Calculated properties

HSE06 predicts that CdCN$_{2}$ [#166] has a computed least direct gap of 3.70 eV.

r2SCAN+U+rVV10 gives FeCs$_{2}$Cl$_{4}$ [#139] a largest atomic moment of 3.59 μB, a magnetisation of 0.00 T and a lead of parallel spins over the best other order of -37 meV per magnetic atom.

r2SCAN predicts that γ′-Fe4C [Pm-3m] has a largest atomic moment of 3.20 μB, a magnetisation of 2.25 T and a size of the spin polarisation at Fermi level of 66 %.

r2SCAN predicts that BiMn$_{3}$Sr$_{3}$P$_{3}$ [#69] has a largest atomic moment of 3.65 μB, a magnetisation of 0.00 T and a lead of parallel spins over the best other order of -426 meV per magnetic atom.

HSE06 gives BiHfLiO [#129] an energy of formation of -1.50 eV/atom.

r2SCAN predicts that Zn$_{4}$Li$_{6}$O$_{7}$ [#146] has a net moment of 0.00 μB/atom.

r2SCAN gives Ti$_{2}$HfLuGe$_{2}$ [#129] an energy of formation of -0.74 eV/atom.

PBE gives orthorhombic perovskite CoNaF$_{3}$ a largest atomic moment of 2.51 μB, a magnetisation of 0.00 T and a lead of parallel spins over the best other order of -80 meV per magnetic atom. In experiments on it, the ordered moment is 3.4 μB (for Co, 4.2 K).

PBE gives Al$_{2}$Fe$_{2}$LaB [#123] a shear modulus of 92 GPa and a Young's modulus of 221 GPa.

r2SCAN predicts that CrAg$_{2}$O$_{4}$ [#227] has a computed band gap of 1.49 eV. In experiments on CrAg2O4 (Pnma), the band gap is 1.75 eV (powder).

r2SCAN predicts that Ag$_{2}$LiF$_{4}$ [#15] (remark: the magnetic order is undecided) has a largest atomic moment of 0.34 μB, a magnetisation of 0.00 T, a size of the spin polarisation at Fermi level of 0.0 % and a lead of parallel spins over the best other order of -1 meV per magnetic atom.

r2SCAN+rVV10 gives Bi$_{2}$CsClF$_{6}$ [#164] an energy of formation of -2.56 eV/atom.

PBE predicts that Mn3CrS3Cl3 [C2/m] has an energy of formation of -0.82 eV/atom.

PBE predicts that MoSr$_{3}$O$_{6}$ [#14] has a net moment of 0.00 μB/atom.

r2SCAN+rVV10 predicts that FeMnGe [#164] has a volume of 12.9 Å³/atom.

r2SCAN+U gives Fe$_{4}$Ni$_{9}$O$_{15}$ [#143] a net moment of 0.00 μB/atom.

r2SCAN predicts that Ruddlesden–Popper Al$_{2}$Nd$_{2}$SrO$_{7}$ (remark: 4f moments left out) has a net moment of 0.00 μB/atom.

r2SCAN+rVV10 gives SnK$_{2}$Br$_{6}$ [#146] an energy of formation of -1.26 eV/atom. In the lab, SnK2Br6 (phase not stated) shows a formation enthalpy of -1218 kJ/mol (298 K).

HSE06 gives NaLiY2O4 [Pmma] a computed least direct gap of 5.93 eV.

r2SCAN+U gives FeKSi$_{2}$O$_{6}$ [#1] a largest atomic moment of 3.76 μB, a magnetisation of 0.00 T and a lead of parallel spins over the best other order of -102 meV per magnetic atom.

PBE predicts that Nb$_{5}$S$_{8}$ [#160] has a volume of 18.6 Å³/atom.

PBEsol gives Co$_{6}$YbGe$_{6}$ [#191] an energy to lift an f electron into the empty bands, in the Hubbard-I limit of 5.5 eV.

PBE gives EuGdO2Br [C2/m] a density of 6.72 g/cm³, an energy above competing phases of -26 meV/atom, a cohesive energy of 5.59 eV/atom and a states at Fermi level of 0.12 per eV per atom.

rev-vdW-DF2 predicts that MoNbZr$_{2}$Cl$_{2}$ [#99] has a net moment of 0.00 μB/atom.

r2SCAN gives Eu2NBr [R-3m] a density of 7.35 g/cm³, an energy above competing phases of -90 meV/atom, a cohesive energy of 4.23 eV/atom and a states at Fermi level of 0.58 per eV per atom.

r2SCAN+rVV10 predicts that AgHg4O4F [C2/c] has a volume of 15.6 Å³/atom.

r2SCAN+U gives MnTeO$_{5}$ [#2] a volume of 10.4 Å³/atom.

r2SCAN predicts that Al$_{2}$SrGe$_{2}$ [#164] has a volume of 23.1 Å³/atom.

r2SCAN+rVV10 gives LiF [#71] a density of 2.29 g/cm³, an energy above competing phases of 61 meV/atom and a cohesive energy of 4.39 eV/atom. Experiment gives LiF (Fm-3m) a cohesive energy of 854.33 kJ/mol, or 4.4273 eV per atom (298 K). Experiment gives LiF (rock-salt, Fm-3m) a density of 2.6 g/cm³.

r2SCAN+U predicts that V$_{2}$F$_{7}$ [#15] has an energy of formation of -3.07 eV/atom.

r2SCAN predicts that ZnEu$_{2}$H$_{4}$Br$_{2}$ [#5] has a density of 4.84 g/cm³, an energy above competing phases of 44 meV/atom and a cohesive energy of 2.99 eV/atom.

r2SCAN predicts that AlLaCaO$_{4}$ [#107] has a density of 5.30 g/cm³, an energy above competing phases of 29 meV/atom and a cohesive energy of 6.47 eV/atom.